Computed values

1. CaOCl (space group R$\bar{3}$m), no spin: r2SCAN+rVV10 ΔH$_{f}$ -2.04 eV/atom
2. AgPaB$_{2}$O$_{6}$ (space group R$\bar{3}$): r2SCANh ΔH$_{f}$ -2.65 eV/atom
3. cesium rubidium telluride CsRbTe (space group Pnma): HSE06 calculated electronic band gap 2.66 eV
4. cesium silver fluoride Cs$_{4}$Ag$_{2}$F$_{13}$ (space group Cmmm): r2SCAN V/N 19.7 Å³/atom
5. zirconium oxide sulfide (ZrOS) (space group P3m1): r2SCAN+D4 V/N 17.2 Å³/atom; vs experiment: ZrOS (P213): volume 15.40 Å³/atom (diffraction)
6. FeMoO(PO4) (space group C2/c): a study of an altermagnet's splitting in HSE06 (with r2SCAN+U's k-mesh correction) (remark: from a coarse k-mesh) HSE06-calculated average altermagnetic (AM) splitting of opposite-spin bands 0.139 eV
7. indium monochloride (InCl) (space group Fm$\bar{3}$m): PBE mass per unit volume 3.69 g/cm³, energy of cohesion 2.71 eV/atom; vs experiment: InCl (P213): cohesive energy 2.95 eV per atom; InCl (cubic, P213): density 4.19 g/cm³ (298 K)
8. RbCa2BrF4 (space group P4mm): r2SCAN+rVV10 V/N 18.6 Å³/atom
9. barium manganese beryllium arsenide BaMnBeAs$_{2}$ (space group I$\bar{4}$m2): r2SCAN V/N 21.7 Å³/atom
10. AsTeO$_{4}$F (space group P4/n): r2SCAN+D4 ΔH$_{f}$ -1.42 eV/atom
11. CsAg2F7 (space group C2/c), species: F2: r2SCAN F$_{2}$ removal energy averaged over the entire F$_{2}$ content 4.66 eV per molecule, theoretical gravimetric F$_{2}$ release capacity 27.6 %
12. ReO$_{5}$P (space group P$\bar{1}$): r2SCAN mass per unit volume 5.62 g/cm³, decomposition energy (negative if stable) 27 meV per atom, energy of cohesion 5.57 eV/atom
13. vanadium manganese cobalt boride V$_{2}$MnCoB$_{4}$ (space group Pmm2): r2SCAN calculated electronic band gap 0.00 eV
14. lithium manganese zinc germanide LiMn$_{4}$Zn$_{4}$Ge$_{4}$ (space group Imm2): r2SCAN mass per unit volume 6.44 g/cm³, energy of cohesion 2.84 eV/atom, D(E$_{F}$) 0.322 per eV per atom
15. GeSi2O6 (space group I-42d): PBE ΔH$_{f}$ -2.37 eV/atom
16. strontium magnesium arsenide Sr$_{3}$Mg$_{9}$As$_{8}$ (space group P$\bar{3}$m1): r2SCAN ΔH$_{f}$ -1.04 eV/atom
17. lanthanum cobalt arsenide LaCo$_{2}$As$_{2}$ (space group I4/mmm), double counting: fixed, kelvin: 600: PBEsol+DMFT at 600 K with a fixed double counting magnetic-ion PDOS normalized to the total DOS at the poorer DMFT gap edge (0 when the gap is absent or determined by a wide band) 0.0 %
18. LiMnO$_{6}$P (space group C2/m): r2SCAN+U V/N 10.6 Å³/atom
19. intermetallic Ni$_{2}$CdIn (space group Fm$\bar{3}$m): r2SCAN mass per unit volume 9.63 g/cm³, energy of cohesion 3.24 eV/atom, D(E$_{F}$) 0.53 per eV per atom
20. MgIrPdIn (space group F-43m): PBE calculated electronic band gap 0.00 eV
21. intermetallic NaLaPb (space group Pnma): r2SCAN magnetic moment per atom 0.00 μB per atom
22. iron(III) oxychloride (FeOCl) (space group Pmmn): r2SCAN+U magnetic moment per atom 0.00 μB per atom
23. BiCoS3 (space group Pnma): r2SCAN+rVV10 mass per unit volume 6.47 g/cm³, decomposition energy (negative if stable) 55 meV per atom, energy of cohesion 3.80 eV/atom
24. intermetallic LiPrPtSn (space group F$\bar{4}$3m): PBE mass per unit volume 9.27 g/cm³, decomposition energy (negative if stable) -9 meV per atom
25. intermetallic LaAu$_{2}$Sn (space group Fm$\bar{3}$m): r2SCAN K$_{0}$ 85 GPa
26. TbMg6 (space group R-3m): PBE ΔH$_{f}$ -0.03 eV/atom
27. hafnium tantalum gallium boride Hf$_{3}$Ta$_{3}$Ga$_{2}$B (space group P$\bar{6}$2m), no spin: r2SCAN shear modulus 108 GPa, Young's modulus (Y) 267 GPa
28. lithium aluminium oxide (LiAlO$_{2}$) (space group P4$_{1}$2$_{1}$2): AFQMC on cohesion (with the RPA's size correction) E$_{coh}$ (AFQMC) 5.69 eV/atom, relative correlation contribution to the cohesive energy 28 %
29. Pt$_{3}$La$_{3}$As$_{2}$P (space group P$\bar{3}$m1): r2SCAN K$_{0}$ 114 GPa
30. lithium silver tin fluoride LiAgSnF$_{6}$ (space group R3): r2SCAN ΔH$_{f}$ -2.50 eV/atom
31. zirconium(III) chloride (ZrCl$_{3}$) (space group Pmmn): r2SCAN+rVV10 mass per unit volume 3.11 g/cm³, decomposition energy (negative if stable) 5 meV per atom, energy of cohesion 4.59 eV/atom; vs experiment: ZrCl3 (phase not stated): density 3 g/cm³ (291 K)
32. Cs2PdPt2Se4 (space group Fmmm): r2SCAN+rVV10 magnetic moment per atom 0.00 μB per atom